Formula	Symmetry	System	Theory	Remark	Top optical phonon [cm-1]	lab value
vacancy-ordered double perovskite rubidium hexachloropalladate	-	-	GGA-PBEsol	without LO-TO splitting	344	-
Al1 In2 Mg1 Sr2	Cm	+0.75% uniaxial strain along [010]	GGA-PBEsol	without LO-TO splitting	235	-
Al3 N6 Sc2 Y1	P-3m1	-	GGA-PBEsol	without LO-TO splitting	706	-
BCl	P42/nmc	at 1 GPa	rVV10	without LO-TO splitting	1348	BCl (P42/nmc) at ambient pressure: highest zone-centre phonon 1302 cm⁻¹ (Raman and infrared spectroscopy)
ZrSHCl	R3m	-	r2SCAN+D3(BJ)	without LO-TO splitting	1347	-
At2 H1 Lu1	P63/mmc	at 1 GPa	rVV10	without LO-TO splitting	846	-
thortveitite (scandium disilicate)	-	-2.4% biaxial strain in the (001) plane	r2SCAN meta-GGA	without LO-TO splitting	1196	-
Hg5 Mg1 S3 Se3	P3m1	-	PET-MAD-S 1.6+D3(BJ) (machine-learned potential)	without LO-TO splitting	305	-